BaPtZn$_{2}$Ge in I4mm, tetragonal by DFT (PBEsol) => elastic constant C33 119.9 GPa, elastic constant C44 36.01 GPa, Drude plasma energy (mean over directions) 4.372 eV, Drude plasma energy (in the basal plane) 4.111 eV, Drude plasma energy (along c) 4.851 eV, resistivity times mean free path, ρλ (mean over directions) 17.56 10⁻¹⁶ Ω m²
HfInSe in P4/nmm, tetragonal by SCAN => calculated band gap 0.0 eV
CdGa$_{4}$P$_{4}$Se in R3m, rhombohedral, uniaxial strain ε = -0.5% along [0001] by DFT (r2SCAN) => static dielectric constant 11
V$_{2}$Ni$_{2}$PtPd in Pmm2, orthorhombic, -1.5% equibiaxial strain in (100) by CHGNet 0.3.0 (machine-learned potential) => energy relative to the unstrained cell 3.483 meV/atom, mean in-plane stress, positive in tension -2.696 GPa
Na$_{2}$HgBr$_{2}$I$_{2}$ in P1, triclinic by HSE03+SOC => electron effective mass 0.51 electron masses
TaTiGe2Si2 in Amm2 by mBEEF => volume 15 Å³ per atom
HfCoNiSi3 in R3m, at 6 GPa by DFT (r2SCAN) (remark: without LO-TO splitting) => highest zone-center phonon 367 cm⁻¹
AgCu$_{5}$ in P4/mmm, tetragonal by hybrid DFT (HSE06) => density of states within about 0.2 eV of the Fermi level 0.233 states/eV per atom
Zn₂HgBeMg₂Te₆ in C2 by DFT (PBEsol) => calculated band gap 1.3 eV
Sc$_{3}$Se$_{2}$S$_{2}$ in C2/m, monoclinic, +3% (001) biaxial strain, out-of-plane dimension fixed by hybrid DFT (HSE06) => calculated band gap 0.0 eV
SrCaCd4O6 in C2 by DFT (r2SCAN) => highest zone-centre vibration of the computed cell 474.5 cm⁻¹, energy of mixing from SrCa5O6 and SrCd5O6 in the C2/m structure -6.500 meV/atom
Sr$_{2}$Zn$_{2}$In$_{2}$Cd$_{3}$Ga in C2, monoclinic by OFR2 => density of states within about 0.4 eV of the Fermi level 0.414 states/eV per atom, energy of mixing from SrZnInGa2 and SrZnInCd2 in the Imm2 structure 10.82 meV/atom
K$_{2}$InLiTeSe in I2$_{1}$2$_{1}$2$_{1}$, orthorhombic, keeping the K$_{2}$NaLiTeSe lattice by DFT (PBEsol) => density of states within about 0.4 eV of the Fermi level 0.213 states/eV per atom
Ta$_{6}$AlGa in Pm$\bar{3}$, cubic by MACE-MPA-0 (machine-learned potential) => bulk modulus 133 GPa
GaBNP in P3m1, trigonal, at p = 4 GPa by hybrid DFT (HSE06) => calculated band gap 1.5 eV
In$_{3}$Al$_{2}$PSb$_{4}$ in R3m, rhombohedral by DFT (r2SCAN) => formation energy -0.3 eV per atom
scheelite-type CaMoO$_{4}$ in I4$_{1}$/a, tetragonal, uniaxial strain ε = +3% along [110] by hybrid DFT (HSE06) => calculated smallest direct gap 5.017 eV, energy relative to the unstrained cell 3.384 meV/atom, uniaxial stress, positive in tension 2.607 GPa; vs lab value: unstrained CaMoO4 (I41/a): band gap = 4.76 eV (single crystal, optical absorption edge)
MgAgCl$_{3}$ in P$\bar{3}$1m, trigonal, +1.2% equibiaxial strain in (11$\bar{2}$0) by DFT (r2SCAN) => energy relative to the unstrained cell 0.790 meV/atom, mean in-plane stress, positive in tension 0.451 GPa
V3C2N in Immm, +1.5% biaxial strain in the (001) plane, other dimensions held by DFT (PBEsol) => density of states within about 0.2 eV of the Fermi level 0.637 states/eV per atom, energy relative to the unstrained cell 9.391 meV/atom, mean in-plane stress, positive in tension 11.21 GPa
LuZrTaO$_{6}$ in P4$_{2}$nm, tetragonal by DFT (PBEsol) (remark: without LO-TO splitting) => highest zone-center phonon 809 cm⁻¹
KAu$_{2}$PSe$_{4}$ in I222, orthorhombic by BEEF-vdW => lowest optical phonon at the zone centre (negative if imaginary) 18.65 cm⁻¹
Sn$_{3}$Ge$_{2}$Pb in I$\bar{4}$m2, tetragonal by hybrid DFT (HSE06) (remark: without LO-TO splitting) => highest zone-center phonon 221 cm⁻¹
B$_{2}$CTe in I$\bar{4}$2d, tetragonal by DFT (PBEsol) => bulk modulus 174 GPa
Hf$_{2}$TiMnAl$_{3}$ in P6mm, hexagonal, uniaxial strain ε = -2% along [11$\bar{2}$0] by PBEsol+DMFT => calculated band gap 0.0 eV
YPt$_{3}$B in P4mm, tetragonal by r2SCAN+D3(BJ)-ATM => density of states within about 0.2 eV of the Fermi level 0.166 states/eV per atom
LaScIn$_{4}$ in P6/mmm, hexagonal by DFT (LDA) => volume 24 Å³ per atom
Cd5S4Te in I-4m2 by SCAN+rVV10 (remark: doubtful: it includes the strain energy of another functional's geometry) => formation energy -0.7 eV per atom
SrSi2-type BaSi$_{2}$, uniaxial strain ε = +0.5% along [001] by vdW-DF3-opt2 (remark: without LO-TO splitting) => highest zone-center phonon 355 cm⁻¹; vs lab value: BaSi2 (orthorhombic, Pnma): highest zone-centre phonon = 486 cm⁻¹ (film, Raman microscopy)
PbGe$_{3}$Se$_{2}$Te$_{2}$ in Cm, monoclinic by PET-OMat-S (machine-learned potential) => shear modulus (Hill average) 15.21 GPa, Young's modulus (Hill average) 39.11 GPa, Poisson's ratio (Hill average) 0.286, longitudinal speed of sound in a polycrystal 2.863 km/s, transverse speed of sound in a polycrystal 1.567 km/s, elastic Debye temperature 171.1 K
Fe$_{2}$P$_{2}$O$_{7}$ in C2/m, monoclinic by hybrid DFT (HSE06) (remark: doubtful: the run may have ended in a false, metastable or unconverged electronic or spin state) => calculated band gap 1.2 eV
Ba$_{2}$Zn$_{2}$As$_{2}$O in I4/mmm, tetragonal by DFT (r2SCAN) => elastic constant C33 52.37 GPa, elastic constant C44 11.08 GPa, Poisson's ratio (Hill average) 0.282, longitudinal speed of sound in a polycrystal 3.432 km/s, transverse speed of sound in a polycrystal 1.890 km/s, elastic Debye temperature 219.3 K
Rh3Ge2 in P-3m1 by DFT (PBEsol) => lattice constant a 4.063 Å, lattice constant c 5.173 Å, density 10.20 g/cm³, mean distance to the nearest neighbour 2.455 Å